| formula | space group | case | functional | remark | result | experimental value |
|---|---|---|---|---|---|---|
| CdAl₄ | R3̄m | +1% uniaxial strain along [11-20] | SevenNet-l3i5 (machine-learned potential) | - | energy relative to the unstrained cell 0.232 meV/atom; uniaxial stress, positive in tension 0.390 GPa | - |
| Th₂Ag | I4/mcm | - | SevenNet-0 (machine-learned potential) | - | volume 28.3 Å³ per atom | volume 28.06 Å³/atom (diffraction) |
| ordered Si₀.₅Ge₀.₅ | Cm | +2.4% uniaxial strain along [010], other dimensions held | DFT-PBEsol | - | hole mass (harmonic mean over directions) 0.148 m_e; energy relative to the unstrained cell 6.045 meV/atom; uniaxial stress, positive in tension 3.699 GPa | - |
| AlIn₃Sb₂P₂ | Cmm2 | at 3 GPa | optB86b-vdW | - | volume 27.5 Å³ per atom | - |
| VCl₂ | C2/m | - | PBE+D3(BJ) | - | lattice constant a 5.829 Å; lattice constant b 3.583 Å; lattice constant c 5.794 Å; density 3.346 g/cm³; mean distance to the nearest neighbour 2.448 Å; β of the conventional cell 92.09 ° | VCl2 (P-3m1): density 3.09 g/cm³ (293 K) |
| TaPtS₄ | P2/m | at 0.5 GPa | r2SCAN+rVV10 | - | density of states within about 0.2 eV of the Fermi level 0.546 states/eV per atom | - |
| ordered PtGe₀.₅Si₀.₅ | Cm | - | DFT-PBEsol | doubtful: it includes the strain energy of another functional's geometry | formation energy -0.56 eV per atom | - |
| NaFe₂S₄ | P2/m | - | MACE-MPA-0 (machine-learned potential) | - | volume 18.3 Å³ per atom | - |
| CaMg₂Sb₂ | P3̄m1 | +1.2% uniaxial strain along [1-100] | GW (G0W0@PBE) | - | computed band gap 1.45 eV | - |
| baddeleyite (ZrO₂) | - | +1.5% biaxial strain in the (001) plane | DFT-PBEsol | - | energy relative to the unstrained cell 6.218 meV/atom; mean in-plane stress, positive in tension 5.713 GPa | - |
| Ni₅CuBi₂ | Amm2 | - | DFT-PBEsol | - | computed band gap 0.00 eV | - |
| GaSc3O6 | Cm | - | MACE-MPA-0 (machine-learned potential) | - | formation energy -3.19 eV per atom | - |
| Sc₃InBN₅ | R3m | - | DFT-PBE | - | hole mass (harmonic mean over directions) 0.646 m_e | - |
| ZrMoS4 | - | sheet | DFT-PBE | - | density of states within about 0.2 eV of the Fermi level 0.561 states/eV per atom | - |
| ordered NiGe₀.₂₅Si₀.₇₅ | Pm | +3% biaxial strain in the (001) plane, other dimensions held | DFT-PBE | - | density of states within about 0.2 eV of the Fermi level 0.287 states/eV per atom; energy relative to the unstrained cell 24.61 meV/atom; mean in-plane stress, positive in tension 9.656 GPa | - |
| Ti2PdAu | Pmm2 | - | DFT-PBEsol | - | formation energy -0.49 eV per atom | - |